Simulation summary

Calculations on ScAgSe2 in P-3m1 (+0.75% biaxial strain in the (0001) plane) with PET-OMAD-S (machine-learned potential) yield a volume of 20.9 Å³ per atom.

Calculations on MgGeN2 in P3m1 with PBE yield a volume of 12.3 Å³ per atom.

Measurements on ZrNi2Si2 (I4/mmm) find a volume of 13.61 Å³/atom (diffraction). Calculations on ZrNi2Si2 in Fmmm with PET-OMAD-S (machine-learned potential) yield a volume of 13.4 Å³ per atom.

Calculations on CoNiGe2 in P4/mmm with LDA yield a volume of 11.9 Å³ per atom.

As measured, SnO2 (P42/mnm) at ambient pressure has a volume of 11.91 Å³/atom (diffraction). With PBEsol, we obtain for rutile SnO2 in P42/mnm (at 8 GPa) a volume of 11.7 Å³ per atom.

With PET-MAD-S 1.6 (machine-learned potential), we obtain for GaAlN2 in R-3m (+0.8% uniaxial strain along [0001]) a volume of 8.8 Å³ per atom.

Calculations on AgPt in P4/mmm with LAK yield a volume of 17.5 Å³ per atom.

Calculations on Al2GaN3 in I4/mmm with MACE-MPA-0 (machine-learned potential) yield a volume of 8.8 Å³ per atom.

With PET-MAD-S 1.6+D3(BJ) (machine-learned potential), we obtain for InGaN2 in P3m1 (-1% biaxial strain in the (0001) plane) a volume of 13.1 Å³ per atom.

Measurements on Cd (P63/mmc) find a volume of 21.59 Å³/atom (diffraction). Calculations on hcp Cd with PBEsol yield a volume of 21.1 Å³ per atom.

With PET-OMAD-S (machine-learned potential), we obtain for TlYTe2 in R-3m a volume of 32.9 Å³ per atom.

Calculations on zinc-blende BeS in F-43m with PBE yield a volume of 14.5 Å³ per atom.

Experiment gives YNiSb (F-43m) a volume of 20.96 Å³/atom (diffraction). Calculations on YNiSb in F-43m with PET-OMat-S (machine-learned potential) yield a volume of 21.4 Å³ per atom.

Experimentally, unstrained HfN (Fm-3m) has a volume of 11.53 Å³/atom (diffraction). With PBE, we obtain for B1 HfN (+3% biaxial strain in the (001) plane) a volume of 12.2 Å³ per atom.

In the lab, unstrained Zr2Ni (I4/mcm) shows a volume of 18.32 Å³/atom (diffraction). With EAM (force field), we obtain for Zr2Ni in I4/mcm (+2.4% uniaxial strain along [100]) a volume of 17.8 Å³ per atom.

With r²SCAN, we obtain for SrSn3Te4 in Pm-3m a volume of 33.8 Å³ per atom.

Experiment gives SrCl2 (Fm-3m) a volume of 28.30 Å³/atom (diffraction). With PET-OMat-S (machine-learned potential), we obtain for fluorite-type SrCl2 in Fm-3m a volume of 29.1 Å³ per atom.

Experimentally, ZnS (P63mc) has a volume of 19.81 Å³/atom (diffraction). With LDA, we obtain for wurtzite ZnS a volume of 18.7 Å³ per atom.

Experiment gives CuScO2 (R-3m) a volume of 12.75 Å³/atom (diffraction). Calculations on delafossite CuScO2 in R-3m with PET-OMAD-S (machine-learned potential) yield a volume of 12.5 Å³ per atom.

Calculations on zinc-blende BeSe in F-43m with r²SCAN yield a volume of 17.2 Å³ per atom.

Calculations on B2NAs in P-4m2 with PBEsol yield a volume of 9.5 Å³ per atom.

When unstrained AlN (P63mc) is measured, the volume is 10.43 Å³/atom (diffraction). With PET-OMAD-S (machine-learned potential), we obtain for 2H-AlN (-0.75% uniaxial strain along [11-20]) a volume of 10.4 Å³ per atom.

Calculations on TiTaNbC3 in I4mm with PET-OMat-S (machine-learned potential) yield a volume of 11.0 Å³ per atom.

With PBE, we obtain for Al2SbP in P-4m2 a volume of 25.2 Å³ per atom.